Sr3Mn2MoO9 [No. 194] by r2SCAN -> largest spin moment on one atom 3.730 μB
Na2CoNiO4 [No. 7] by PBE+U -> largest spin moment on one atom 3.190 μB
calcite-type NiCO3, +1% biaxial strain in the (0001) plane by PBE -> largest spin moment on one atom 1.588 μB, energy relative to the unstrained cell 1.383 meV/atom, mean in-plane stress, positive in tension 2.832 GPa [observed: NiCO3 (R-3c): ordered moment = 1.9 μB (for Ni, at 4.5 K, by neutron diffraction, on a powder)]
Rb2MnF6 [Fm-3m] by AM05 -> largest spin moment on one atom 2.627 μB
MoOS [No. 216] by PBE0@PBE -> largest spin moment on one atom 1.701 μB
CrVO4-type PVO4 [No. 63] by r2SCAN -> largest spin moment on one atom 1.870 μB [observed: ordered moment = 0.8 μB (for V, 2 K, neutron powder diffraction)]
Y2CoAsO7 [Imma] by PBE+U -> largest spin moment on one atom 3.060 μB
RuCoSn2 [No. 4], +1% biaxial strain in the (010) plane by PBE -> largest spin moment on one atom 0.962 μB, energy relative to the unstrained cell 2.222 meV/atom, mean in-plane stress, positive in tension 2.120 GPa
ordered MnSe0.5Te0.5 [No. 187] by r2SCAN -> largest spin moment on one atom 4.251 μB
Co4Al3Fe [P4/mmm], +3% biaxial strain in the (100) plane by PBE -> largest spin moment on one atom 2.797 μB, energy relative to the unstrained cell 15.02 meV/atom, mean in-plane stress, positive in tension 7.365 GPa
Sb2FeGaO6 [R3], -3% biaxial strain in the (0001) plane by WC -> largest spin moment on one atom 3.868 μB
Pb2V2O7 [No. 74] by PBE+U -> largest spin moment on one atom 0.000 μB
ilmenite-type MnSnO3 [R-3] by TASK -> largest spin moment on one atom 4.551 μB
Rb2Ni2Ge2O7 [No. 162] by PBE+U -> largest spin moment on one atom 1.800 μB
Ca5Ni9As7 [P-6] by PBE -> largest spin moment on one atom 0.000 μB
Mn2Cr2Ta2O9 [No. 15] by r2SCAN -> largest spin moment on one atom 4.540 μB